Within PET-MAD-S 1.6 (machine-learned potential), rhombohedral CGe4Si4Sn (space group R3m) is found to have a bulk modulus K of 81 GPa. Within PBEsol, monoclinic CrCuO2 (space group C2/m) (+1% biaxial strain in the (001) plane, other dimensions held) is found to have a net magnetization of 0.00 μ_B/atom. monoclinic NiPtSi4Zr2 (space group Pm) was studied in PBE, where its calculated energy gap equals 0.00 eV. rhombohedral Al2O6PbZr (space group R32) (on the lattice of BaAl2ZrO6) was studied in r²SCANh, where its calculated energy gap equals 3.38 eV. Within SevenNet-l3i5 (machine-learned potential), B2 CoFe (space group Pm-3m) (+2.4% uniaxial strain along [001]) is found to have a mean atomic volume of 11.4 A^3/atom. Measurements on unstrained CoFe (Pm-3m) find a volume of 11.66 Å³/atom (diffraction). Within MACE-MPA-0 (machine-learned potential), monoclinic InNi2Sb (space group P2_1) (remark: doubtful: it relaxed to a cell whose proportions differ from the given one's by over 8%) is found to have a mean atomic volume of 16.8 A^3/atom. Within PET-OMat-S+D3(BJ) (machine-learned potential), trigonal ordered In0.75Ga0.25Se (space group P3m1) (+2% uniaxial strain along [11-20]) is found to have a mean atomic volume of 28.5 A^3/atom. Within PBEsol, rhombohedral GaO4YZn (space group R3m) (+1.6% biaxial strain in the (10-10) plane) is found to have a cell length c of 25.43 Å, a mass per unit volume of 5.503 g/cc, an average distance from each atom to its closest neighbor of 1.993 Å, a shortest Zn–X distance (X in the first shell) of 1.978 Å, a longest Zn bond length in the first coordination shell of 2.048 Å and a strain perpendicular to the (10-10) plane of -1.673 %. Within PBEsol, ScGaO3 (space group R32) (at 8 GPa) is found to have a cell length a of 5.100 Å, a cell length c of 13.70 Å, a mass per unit volume of 5.250 g/cc, an average distance from each atom to its closest neighbor of 1.970 Å and an average Ga-site bond length (6 nearest neighbors) of 2.001 Å. A nanosheet of ordered W0.5Mo0.5S2 (+3% uniaxial strain in its plane, at right angles to a shortest lattice vector) was studied in GFN1-xTB (tight binding) (remark: without LO-TO splitting), where its highest optical phonon frequency at Γ equals 426 1/cm. A sheet of Pb2SSe was studied in r²SCAN (remark: doubtful), where its hole effective mass mh* harmonically averaged over directions equals 0.186 m_e. matlockite-type BaFI was studied in mBJ, where its average electron effective mass equals 0.53 m_e.